Simulation summary

crystal & space group & method & computed E$_{gap}$ [eV] & experiment \\
\hline
Tl$_{2}$Sn$_{2}$S$_{3}$ & C2/c & HSE06 & 1.1 & - \\
MgTa$_{2}$Pt$_{2}$Sn & P$\bar{4}$m2 & r²SCAN & 0.0 & - \\
K2NiF4-type Cs2CdCl4 & I4/mmm & DD-RSH-CAM with spin-orbit coupling & 6.8 & Cs2CdCl4 (Ruddlesden-Popper n=1, I4/mmm): optical gap 4.91 eV (nanostructure, 11 nm, diffuse reflectance UV-vis) \\
RbLaPt$_{4}$ & Pmma & r2SCAN+rVV10 & 0.0 & - \\
GaF3 & R-3c & r²SCAN & 6.2 & band gap 9.8 eV \\
Nb2SnB & P63/mmc & r²SCAN & 0.0 & - \\
Rb$_{3}$MoO$_{4}$(OH) & C2 & HSE06 & 4.8 & - \\
PaIr$_{3}$B$_{2}$ & P6/mmm & GGA-PBEsol & 0.0 & - \\
Ga$_{2}$Al$_{2}$SeS$_{5}$ & Pc & optB86b-vdW & 2.0 & - \\
NaAlTi$_{2}$O$_{6}$ & P$\bar{3}$ & r²SCAN & 3.7 & - \\
K$_{2}$MgCl$_{4}$ & I4/mmm & evGW0 & 8.6 & - \\
SrCu$_{4}$As$_{2}$ & R$\bar{3}$m & GGA-PBE & 0.0 & - \\